Computed values

- CoCu(10$\bar{1}$0) slab in P$\bar{3}$m1, thickness t = 6.4 Å: SevenNet-l3i5 (machine-learned potential) E$_{surf}$ 1.92 J/m²
- Li$_2$Mg in Cmcm, $\mathrm{Cd_{Mg}}$, substituted fraction x = 1/12: PBEsol (remark: doubtful: it includes the strain energy of another functional's geometry) substitution energy -0.55 eV
- α-ZrSi(010) slab in Pnma, thickness t = 3.8 Å: PBEsol calculated band-gap energy 0.00 eV; vs experiment: bulk ZrSi (B27, Pnma): band gap = 0 eV (metallic, no gap)
- LiTaO$_3$ in C2/m: PBE formation energy from the elements -2.67 eV per atom; vs experiment: LiTaO3 (hexagonal, R3c): formation enthalpy = -1419.2 kJ/mol (298 K)
- Pb$_2$SSe(110) slab in P4/mmm, thickness t = 6.0 Å: PBEsol EA 3.12 eV
- HfTiN in Cmmm, (010) surface, 7.5 Å film: r²SCAN+rVV10 (remark: doubtful: it includes the strain energy of another functional's geometry) E$_{surf}$ 3.05 J/m²
- L12 Ni3Pt in Pm-3m: PBE cell parameter a 3.654 angstrom, ρ$_{calc}$ 12.63 g cm⁻³, nearest-neighbor distance averaged over all atoms 2.584 angstrom, separation of the closest pair of atoms 2.584 angstrom; vs experiment: a = 3.646 Å (295 K)
- zinc-blende MgSe in F-43m, (110) surface, 4.2 Å film: PW91 (remark: doubtful: it includes the strain energy of another functional's geometry) E$_{surf}$ 0.38 J/m²
- half-Heusler ScPdSb(110) slab, thickness t = 8.9 Å: PBEsol (remark: doubtful: the gap is so narrow that the bands may be crossed or inverted) calculated band-gap energy 0.09 eV; vs experiment: bulk ScPdSb (F-43m): band gap = 0.23 eV
- ilmenite-type LiNbO$_3$(0001) slab, thickness t = 14.2 Å: PBE EA 2.92 eV; vs experiment: LiNbO3 (R3c): electron affinity = 1.5 eV
- Nb$_3$CN$_2$ in I4/mmm: PBEsol density of states within about 0.4 eV of the Fermi energy 0.452 states/eV per atom, Voigt–Reuss–Hill shear modulus 173.5 GPa, polycrystalline Young's modulus (Hill) 441.3 GPa, elastic modulus C$_{11}$ 559.1 GPa, elastic modulus C$_{12}$ 297.7 GPa, elastic modulus C$_{13}$ 118.8 GPa
- Fe$_2$Pt$_3$Ni$_3$ in P$\bar{4}$m2, $\mathrm{Ni_{Fe}}^{0}$ (next to 4 Ni and 8 Pt), in-plane strain: -2% biaxial, plane: (001), cell size: 32 atoms, μ$_i$ = μ$_i$(pure element): SevenNet-l3i5 (machine-learned potential) formation enthalpy 0.55 eV
- LaSbTe in P4/nmm: PBE (remark: doubtful) density of states within about 0.2 eV of the Fermi energy 0.170 states/eV per atom
- Ag3Cu3Sn2 in Pmm2, Cd substituting for Ag (site 2 of 2), under -0.75% of biaxial strain in the (100) plane (on the ordered crystal's own axes), 1 in 12: LDA substitution energy 0.36 eV
- Li2AuP in P63/mmc, Cd substituting for Li, 1 in 16: PBE density of states within about 0.4 eV of the Fermi energy 0.136 states/eV per atom
- Tl$_2$ClI in Amm2, two-dimensional (2D) nanosheet, 3L: rev-vdW-DF2 (remark: doubtful) EA 3.60 eV
- WTe$_2$ in R3m: PET-MAD-S 1.6 (machine-learned potential) (remark: doubtful: it includes the strain energy of another functional's geometry) formation energy from the elements -0.07 eV per atom; vs experiment: WTe2 (Pmn21): formation enthalpy = -38 kJ/mol (single crystal, 298.15 K, fluorine combustion calorimetry)
- Nb4CN3 in Fmm2, neutral N vacancy (site 2 of 2), 24-atom cell: PBEsol mean outward NN displacement Δr around the defect 0.029 angstrom, largest displacement of a host atom 0.029 angstrom
- Sc$_5$InN$_6$(010) slab in Cmmm, thickness t = 13.7 Å: PBE E$_{surf}$ 1.14 J/m²
- Sn$_3$GeO$_8$ in P2: PBEsol calculated maximum bandgap in the neighbourhood of the Fermi energy 1.243 eV, calculated energy gap between occupied and unoccupied states 1.243 eV
- MgCdZnCuO4 in Pm: HSE06 net magnetization 0.12 μB per atom
- Al$_3$GaAs$_4$ in P$\bar{4}$3m: PET-OMat-S (machine-learned potential) atomic volume 23.6 Å3/atom
- thiospinel LiTi$_2$S$_4$, $\mathrm{S_{Li}}^{0}$, 28-atom cell, chemical potentials of the pure elements: PET-OMAD-S (machine-learned potential) formation enthalpy 3.63 eV
- D023 ZrAl$_3$: EAM (force field) atomic volume 18.5 Å3/atom; vs experiment: volume = 17.34 Å³/atom (diffraction)
- PdNiSi2 in Pmc21: PBEsol formation energy from the elements -0.60 eV per atom
- WMo in P4/mmm, neutral Mo vacancy, under +0.75% of biaxial strain in the (001) plane, 32-atom cell, W-rich: LDA (remark: doubtful: it includes the strain energy of another functional's geometry) formation enthalpy 3.95 eV
- FeCoNi in P3m1: r²SCAN+rVV10 (remark: doubtful: it includes the strain energy of another functional's geometry) formation energy from the elements 0.02 eV per atom
- LiSbTe$_2$(11$\bar{2}$0) slab in R$\bar{3}$m, thickness t = 8.5 Å: HSE06 calculated minimum direct band gap 1.418 eV
- Nb3WC4 in Pm-3m, neutral Nb-on-W antisite, 32-atom cell, from the pure elements: SevenNet-l3i5 (machine-learned potential) formation enthalpy -1.68 eV
- Fe$_3$Ge$_2$ in P$\bar{6}$m2: LDA net magnetization 1.14 μB per atom; vs experiment: Fe1.5Ge (alloy, Ni2In type, P63/mmc): saturation moment per atom = 0.84 μB
- K2WCl6 in Fm-3m, (111) surface, 5.8 Å film: PBE nearest-neighbor distance averaged over all atoms 2.584 angstrom, slab thickness d between the centres of the outermost atoms 2.757 angstrom, separation of the closest pair of atoms 2.387 angstrom
- Ta$_3$Nb$_4$VC$_5$N$_3$ in Cm: MACE-MPA-0 (machine-learned potential) incompressibility 294 GPa